Benchmark for rhombohedral HoOF

Formation energy. Calculations give -4.116 eV/atom with vdW-DF3-opt2, -4.094 eV/atom with optB86b-vdW, -4.253 eV/atom with r2SCAN, -4.338 eV/atom with r2SCAN+rVV10, -3.926 eV/atom with SevenNet-l3i5 (machine-learned potential) and -3.774 eV/atom with PBEsol. Measurements give -1220 kJ/mol, or -4.21 eV/atom (formation enthalpy, powder, 298 K, oxide melt drop solution calorimetry).

Lattice constant a. Calculations give 3.774 Å with PBEsol. Measurements give 3.804 Å (powder X-ray diffraction) and 3.801 Å (rhombohedral, hexagonal axes).

Lattice constant c. Calculations give 18.81 Å with PBEsol. Measurements give 18.935 Å (powder X-ray diffraction) and 18.95 Å (rhombohedral, hexagonal axes).